Simulation summary

[DFT-HSE06] Zr3S (space group No. 63) (remark: doubtful: it includes the strain energy of another functional's geometry): formation energy per atom = -0.92 eV per atom
[DFT-PBEsol] MgHgSe2 (space group No. 31): formation energy per atom = -0.70 eV per atom
[DFT-PBEsol] SrPt4Sb4P2 (space group Cc): formation energy per atom = -0.65 eV per atom
[DFT-r2SCAN] Ba2CaMgGe2 (space group Pmc21): formation energy per atom = -0.64 eV per atom
[mBEEF] Mo3SnS7Te (space group No. 156) (remark: doubtful: it includes the strain energy of another functional's geometry): formation energy per atom = -0.49 eV per atom
[DFT (LDA)] HfNiGe2 (space group Pmn21) (remark: doubtful: it includes the strain energy of another functional's geometry): formation energy per atom = -0.43 eV per atom
[PET-OMAD-S (machine-learned potential)] KCuCl2 (space group R-3m): formation energy per atom = -1.16 eV per atom
[DFT-r2SCAN] Cs5KS6 (space group No. 38): formation energy per atom = -1.13 eV per atom
[DFT-r2SCAN] MgPdGa (space group No. 189): formation energy per atom = -0.58 eV per atom
[DFT-r2SCAN] Rb2LiLuCl6 (space group No. 225): formation energy per atom = -2.41 eV per atom
[PBEsol+D3] Na5SbO5 (space group No. 12) (remark: doubtful: it includes the strain energy of another functional's geometry): formation energy per atom = -1.64 eV per atom
[PET-MAD-S 1.6+D3(BJ) (machine-learned potential)] Zn2Si2PSb3 (space group C2): formation energy per atom = -0.07 eV per atom
[rSCAN] Bi3AsS6 (space group Cmc21) (remark: doubtful: it includes the strain energy of another functional's geometry): formation energy per atom = -0.28 eV per atom
[r2SCAN+SOC] Fr3Ag3Sb2 (space group No. 166): formation energy per atom = -0.39 eV per atom
[DFT-r2SCAN] CsI4 (space group P21/c): formation energy per atom = -0.97 eV per atom
[DFT-PBEsol] CsCuF3 (space group P4/mbm) (remark: doubtful): formation energy per atom = -2.05 eV per atom
[MACE-MPA-0 (machine-learned potential)] Ta3MoW2Al2 (space group No. 107): formation energy per atom = -0.11 eV per atom
[DFT-PBEsol] AgHg2InS4 (space group No. 8): formation energy per atom = -0.30 eV per atom
[MS2] Cs2K2CdAs2 (space group No. 166) (remark: doubtful: it includes the strain energy of another functional's geometry): formation energy per atom = -0.42 eV per atom
[DFT-HSE06] Hf2WCr3 (space group No. 166): formation energy per atom = 0.49 eV per atom
[r2SCAN+D3(BJ)] CaOBr (space group No. 12), nanosheet, 1-layer: formation energy per atom = -2.31 eV per atom
[BLYP] La2Sb (space group No. 129) (remark: doubtful: it includes the strain energy of another functional's geometry): formation energy per atom = -0.82 eV per atom; vs experimental value: La2Sb (I4/mmm): formation enthalpy -293.8 kJ/mol (300 K, direct-reaction isoperibol calorimetry)
[optB86b-vdW] Cd4SnGe3As8 (space group No. 5) (remark: doubtful: it includes the strain energy of another functional's geometry): formation energy per atom = -0.04 eV per atom
[DFT (LDA)] Ga5N3As2 (space group No. 5) (remark: doubtful: it includes the strain energy of another functional's geometry): formation energy per atom = -0.41 eV per atom